DFT results

| Formula | Symmetry | System | Functional | Remark | Result | experiment |
|---|---|---|---|---|---|---|
| Ga2AlAsSb2 | P3m1 | - | DFT-PBE | doubtful | shear modulus (Hill average) 24.84 GPa; Young's modulus (Hill average) 64.09 GPa; elastic constant C11 82.76 GPa; elastic constant C12 43.62 GPa; elastic constant C13 24.97 GPa; elastic constant C33 104.8 GPa | - |
| ordered Cd₀.₅Hg₀.₅S | P3m1 | - | DFT-r2SCAN | - | calculated band gap 0.52 eV | - |
| (101)-oriented beta-BaZn₂As₂ surface | - | 3.9 Å thick layer | AM05 | - | calculated band gap 0.81 eV | bulk BaZn2As2 (tetragonal ThCr2Si2-type (beta), I4/mmm): band gap = 0.23 eV (ceramic, four-probe dc conductivity) |
| LiCa₃MgB₃N₆ | R-3m | O_N, on 1 of 12 sublattice sites | PBE0 | doubtful | calculated widest gap near the Fermi level 1.708 eV | - |
| Si₉C | R3m | N_C, on 1 of 4 sublattice sites | DFT-PBE | doubtful | density of states within about 0.4 eV of the Fermi level 0.107 states/eV per atom | - |
| dicobalt carbide | Pnnm | - | DFT (LDA) | - | density of states within about 0.2 eV of the Fermi level 0.821 states/eV per atom | - |
| (110)-oriented Li₂AuGa surface | F-43m | 8.7 Å thick layer | DFT-r2SCAN | - | surface energy 0.87 J/m² | - |
| Al₂InGaP₃As | Cm | Cd_Al (next to 2 As and 2 P), on 1 of 12 sublattice sites | PBE+D4 | doubtful: it includes the strain energy of another functional's geometry | substitution energy 1.89 eV | - |